{"formula": "ordered Hf0.5Zr0.5NbN2", "sg": "P-1", "xc": "HSE03", "electronic DOS in a window of about ±0.4 eV centered on the Fermi energy [states/eV per atom]": 0.217}
{"formula": "Zn2PN3", "sg": "Cmc21", "case": "Pb substituting for Zn, 1 in 12", "xc": "MACE-MPA-0+D3(BJ) (machine-learned potential)", "substitutional energy [eV]": 3.0}
{"formula": "Co1 Nb6 Rh1", "sg": "Pm-3", "xc": "DFT-HSE06", "volume [Å3/atom]": 16}
{"formula": "Cu1 In4(001) surface", "sg": "P4/nbm", "case": "5.8 Å film", "xc": "DFT-PBEsol", "mean distance to the closest neighbouring atom [angstrom]": 2.728, "slab thickness d between the centres of the outermost atoms [angstrom]": 2.908, "separation of the closest pair of atoms [angstrom]": 2.728}
{"formula": "Cd1 S1 Se5 Zn5", "sg": "Cm", "case": "neutral vacant selenium site (site 2 of 5), 36-atom cell, from the pure elements", "xc": "MACE-MPA-0 (machine-learned potential)", "E_form [eV]": 2.9}
{"formula": "As1 Pd8 Zn2(001) surface", "sg": "Immm", "case": "6.6 Å film", "xc": "DFT-HSE06", "computed band-gap energy [eV]": 0.0}
{"formula": "wurtzite CdSe", "sg": "P6_3mc", "case": "cadmium-site molybdenum, 1 in 18", "xc": "sX-LDA", "remark": "doubtful", "net spin magnetization integrated over the cell [μ_B]": 3.996, "highest spin magnetic moment among all atomic sites [μ_B]": 2.601}
{"formula": "La1 Mg1 Pd4 Sc2", "sg": "R-3m", "xc": "HISS", "electronic DOS in a window of about ±0.4 eV centered on the Fermi energy [states/eV per atom]": 0.530}
{"formula": "Be1 P2 Rb4", "sg": "R-3m", "xc": "PET-MAD-S 1.6 (machine-learned potential)", "volume [Å3/atom]": 36}
{"formula": "Bi1 La2 Te1(101) surface", "sg": "I4_1/amd", "case": "11.6 Å film", "xc": "r2SCAN+SOC", "specific surface energy [J m⁻²]": 0.8}
{"formula": "LaRu2Ge2", "sg": "I4/mmm", "xc": "DFT-HSE06", "electronic DOS in a window of about ±0.2 eV centered on the Fermi energy [states/eV per atom]": 0.324}
{"formula": "Cs1 La1 Te2(11-20) surface", "sg": "R-3m", "case": "9.4 Å film", "xc": "SevenNet-0 (machine-learned potential)", "specific surface energy [J m⁻²]": 0.4}
{"formula": "Cu1 S1 Sc1 Se1(100) surface", "sg": "C2/m", "case": "18.6 Å film", "xc": "DFT-HSE06", "E_vac − E_CBM [eV]": 3.5}
{"formula": "Au3 Bi1 Sn2", "sg": "P2_1/m", "xc": "DFT-HSE06", "electronic DOS in a window of about ±0.4 eV centered on the Fermi energy [states/eV per atom]": 0.378}
{"formula": "F2 I1 O2 Rb1(100) surface", "sg": "Pca2_1", "case": "12.7 Å film", "xc": "DFT-r2SCAN", "computed band-gap energy [eV]": 4.5}
{"formula": "Al1 Ba1 Cu1 Si2(100) surface", "sg": "I-4m2", "case": "4.3 Å film", "xc": "DFT (LDA)", "electronic DOS in a window of about ±0.2 eV centered on the Fermi energy [states/eV per atom]": 0.517}
{"formula": "HfPt2Ag", "sg": "P4/mmm", "case": "neutral Pt-on-Hf antisite, 32-atom cell, from the pure elements", "xc": "DFT-r2SCAN", "E_form [eV]": 3.0}
{"formula": "O1 Ti2 Zn1(001) surface", "sg": "Cmcm", "case": "10.3 Å film", "xc": "DFT-r2SCAN", "specific surface energy [J m⁻²]": 1.5}
{"formula": "Al5 As1 Ga3 N7", "sg": "Cm", "xc": "HISS+SOC", "electronic DOS in a window of about ±0.4 eV centered on the Fermi energy [states/eV per atom]": 0.006}
{"formula": "Cd2 Mn3 O8(110) surface", "sg": "C2/m", "case": "15.1 Å film", "xc": "DFT-PBEsol", "remark": "not the ground state", "E_vac − E_CBM [eV]": 4.9}
{"formula": "C1 S2 V2", "sg": "P-3m1", "case": "free-standing 2D crystal, 2 layers", "xc": "DFT (LDA)", "cleavage energy Ecl [J m⁻²]": 0.3}
{"formula": "Ir5 Ti6 W1(010) surface", "sg": "Cmmm", "case": "19.3 Å film", "xc": "r2SCAN+D3(BJ)-ATM+SOC", "workfunction [eV]": 4.5}
{"formula": "Al1 Co2 Si2", "sg": "P-3m1", "case": "cobalt-site ruthenium, 1 in 12", "xc": "DFT-r2SCAN", "substitutional energy [eV]": 0.3}
{"formula": "ordered BeSe0.5Te0.5", "sg": "I-42d", "case": "selenium-site iodine, 1 in 16", "xc": "DFT-PBEsol", "remark": "doubtful", "substitutional energy [eV]": 2.4}
{"formula": "Br1 Tl1(10-10) surface", "sg": "P6_3/mmc", "case": "11.6 Å film", "xc": "r2SCAN+rVV10+SOC", "ionization potential [eV]": 5.1}
{"formula": "Mo3 Ti1(010) surface", "sg": "Cmmm", "case": "6.7 Å film", "xc": "r2SCAN+SOC", "workfunction [eV]": 4.7}
{"formula": "Ga1 Se1", "case": "selenium-site tellurium (site 1 of 3) in a sheet, 1 in 18", "xc": "DFT-r2SCAN", "E_vac − E_CBM [eV]": 3.5}
{"formula": "Ge1 N1 Sc3", "sg": "Cmcm", "xc": "DFT-r2SCAN", "cell parameter a [angstrom]": 3.368, "b-axis length [angstrom]": 11.45, "unit-cell edge length c [angstrom]": 8.673}
{"formula": "In5GaP4As2", "sg": "P-4m2", "case": "neutral In vacancy (next to 4 As), 24-atom cell, from the pure elements", "xc": "DFT-HSE06", "remark": "doubtful: it includes the strain energy of another functional's geometry", "E_form [eV]": 4.3}
{"formula": "AgZn2GaTe4", "sg": "Pm", "xc": "DFT-PBEsol", "mass per unit volume [g cm⁻³]": 5.840, "mean distance to the closest neighbouring atom [angstrom]": 2.615, "cell parameter a [angstrom]": 7.136, "b-axis length [angstrom]": 4.331, "unit-cell edge length c [angstrom]": 7.533, "angle between the a and c axes of the conventional cell [deg]": 90.16}
{"formula": "ordered Cd0.8Hg0.2Te", "sg": "Cm", "case": "neutral vacant tellurium site (site 4 of 5), 30-atom cell", "xc": "HLE17", "computed maximum gap around the Fermi energy [eV]": 1.376, "computed energy of the lowest unoccupied state relative to the highest occupied state [eV]": 1.376, "observed": "undoped Cd0.8Hg0.2Te (alloy, F-43m): band gap 1.05 eV (300 K, optical transmission)"}
{"formula": "Ca1 Mg1 Sr14", "sg": "P4/mmm", "case": "neutral magnesium antisite on the strontium site (site 3 of 5), 32-atom cell, from the pure elements", "xc": "DFT-PBEsol", "E_form [eV]": 0.1}